NaMoO2(PO4) [No. 70] by DFT (r2SCAN) -> net magnetic moment μ 0.00 μ_B/atom
AcTe [No. 221] by DFT (PBE) -> cell volume per atom 33.7 Å3/atom
Li2Cr3VO8 [R-3m] by r2SCAN+U -> cell volume per atom 10.0 Å3/atom
HfO2: polar orthorhombic HfO2 with 1 La and 2 O added, and 1 Hf removed, in charge state −1, structure 3b1dab by DFT (r2SCAN) -> energy relative to the starting structure -0.28 eV
CsLiMoO4 [No. 82] by DFT (r2SCAN) -> ρ 3.47 g/cm³, decomposition energy (negative if stable) -22 meV atom⁻¹, energy of cohesion 5.08 eV atom⁻¹
Sr2BiInO6 [No. 148] by mBJ -> theoretical TB-mBJ direct–fundamental bandgap difference ΔE_g 0.00 eV
LaPt [No. 221], (211) face by r2SCAN+rVV10 -> electron work function 2.83 eV
beta-GaS [No. 194] by optB86b-vdW -> E_f -0.68 eV atom⁻¹; vs experiment: formation enthalpy -210 kJ/mol (298 K)
defect chalcopyrite ZnGa2Te4, (110) face by DFT (r2SCAN) (remark: may be polar) -> surface energy 0.43 J/m²
LaRh6P4 [P-6] by DFT (r2SCAN) -> ρ 9.08 g/cm³, decomposition energy (negative if stable) 78 meV atom⁻¹, energy of cohesion 5.50 eV atom⁻¹, total DOS at the Fermi energy 0.43 per eV per atom
BC2N [No. 160], hydrogen at an interstitial site by DFT (r2SCAN) -> H binding energy (one added atom) -3.86 eV, change in cell volume induced by one extra hydrogen atom 5.3 Å³, net spin moment change of the simulation cell after inserting one hydrogen atom 0.50 μB
Ag6TlPo4 [No. 139] by DFT (r2SCAN) -> cell volume per atom 28.0 Å3/atom